InVTe4 (P2/m); PBE+D3(BJ); volume 27 Å³ per atom
NbMoN2 (P-3m1), +0.8% biaxial strain in the (0001) plane; DFT-PBE; strain normal to the (0001) plane -0.369 %
cubic SbRb3 (Fm-3m); MACE-MPA-0 (machine-learned potential); volume 43 Å³ per atom
tetragonal Mn2AuZn (P4/mmm), +1.12% shear strain between [001] and [110]; DFT-PBEsol; density of states within about 0.4 eV of the Fermi level 0.610 states/eV per atom; largest spin moment on one atom 3.488 μB; energy relative to the unstrained cell 0.491 meV/atom; shear stress 0.973 GPa
tetragonal HfZr3O8 (I-42m); HSEsol; computed band gap 5.8 eV
rhombohedral ScGaN2 (R-3m); PET-MAD-S 1.6 (machine-learned potential); formation energy -1.2 eV per atom
PdNiGe2 (P21/m), -0.75% uniaxial strain along [010]; DFT-PBEsol; longest distance from Pd to its first shell of neighbours 2.904 Å; mean transverse strain 0.297 %
monoclinic Ge3Si3N8 (Cc); DFT-PBE; lattice constant a 8.023 Å; lattice constant b 14.03 Å; lattice constant c 5.827 Å; density 4.193 g/cm³; mean distance to the nearest neighbour 1.765 Å; β of the conventional cell 90.59 °
Ag3Hg (Pm-3m); PET-OMAD-S (machine-learned potential); shear modulus (Hill average) 34.72 GPa; Young's modulus (Hill average) 94.34 GPa; elastic constant C11 141.9 GPa; elastic constant C12 95.88 GPa; elastic constant C44 45.77 GPa; Poisson's ratio (Hill average) 0.359
Cu4ClI3 (Cm), +3.6% shear strain between [001] and [010]; DFT-PBEsol; computed band gap 0.7 eV
Ba2MnMoO6 (Fm-3m), +4.5% biaxial strain in the (001) plane, other dimensions held; DFT-HSE06; magnetic moment 0.5 μB per atom
Sn3SiC4 (P-43m), +1.6% biaxial strain in the (001) plane; DFT (LDA) (remark: without LO-TO splitting); highest zone-center phonon 688 cm⁻¹
defect chalcopyrite cadmium gallium selenide, +4.5% biaxial strain in the (001) plane; DFT-HSE06; computed band gap 2.2 eV; vs lab value: unstrained CdGa2Se4 (defect chalcopyrite, I-4): band gap = 2.43 eV (298 K)
monoclinic potassium hexabromostannate (P21/c); PET-OMAD-S (machine-learned potential); formation energy -1.3 eV per atom; vs lab value: formation enthalpy = -1214 kJ/mol (at 298 K, by solution calorimetry)
tetragonal tungsten disilicide (I4/mmm); DFT-PBEsol; formation energy -0.4 eV per atom; vs lab value: formation enthalpy = -92.885 kJ/mol
orthorhombic Cs3KRb2Cl3Br3 (Cmm2); DFT-r2SCAN; electron effective mass 0.35 electron masses
MnNi2Ge2 (Cmcm); DFT-PBE; density of states within about 0.2 eV of the Fermi level 0.436 states/eV per atom; spin polarisation near the Fermi level 6.37 %; largest spin moment on one atom 3.483 μB
hexagonal TiCrPt4 (P63/mmc); DFT-PBE; volume 17 Å³ per atom
BiSbO4 (Cmmm), at 12 GPa; SevenNet-l3i5+D3(BJ) (machine-learned potential) (remark: without LO-TO splitting); highest zone-center phonon 750 cm⁻¹; vs lab value: BiSbO4 (C2/c) at ambient pressure: highest zone-centre phonon = 783 cm⁻¹ (powder, Raman)
cubic Sr3SbCl3 (Pm-3m); GW (G₀W₀@PBE); computed smallest direct gap 2.878 eV
orthorhombic BaPbSn2O6 (Amm2); DFT-HSE06; computed band gap 2.7 eV
monoclinic Sn3PtS6Se2 (Cm), at 2 GPa; PBE+D3(BJ); hole mass (harmonic mean over directions) 0.532 m_e
gallium(II) telluride, freestanding sheet; DFT-HSE06; ionization energy 5.7 eV
tetragonal CoAgAl2 (P4/mmm), -2% biaxial strain in the (001) plane; DFT-PBEsol (remark: without LO-TO splitting); highest zone-center phonon 343 cm⁻¹
TaW3N4 (Pmm2); DFT-PBE; density of states within about 0.2 eV of the Fermi level 0.437 states/eV per atom
rhombohedral HfVO4 (R-3m); AM05; magnetic moment 0.2 μB per atom
hafnium diselenide, freestanding sheet; DFT-PBEsol; mean distance to the nearest neighbour 2.654 Å; height between the outermost atoms 3.140 Å; lattice constant a 3.707 Å; mean distance from the Hf site to its 6 nearest neighbours 2.654 Å
hexagonal LaCeBr6 (P-6); PBE+D3; magnetic moment 0.1 μB per atom
Sn3SeO6 (P-1), +1.6% biaxial strain in the (001) plane; HSE06@PBE; computed band gap 2.7 eV
tetragonal ZrZn2Al (P4/mmm), on the lattice of ZrZn2Ga; revPBE; density of states within about 0.2 eV of the Fermi level 0.333 states/eV per atom; mean Fermi velocity 6.008 10⁵ m/s
HfW2TaSi4 (Pm); DFT-PBEsol; volume 15 Å³ per atom
Sn2GeSi (R3m), +2.4% biaxial strain in the (0001) plane; DFT-PBE; volume 30 Å³ per atom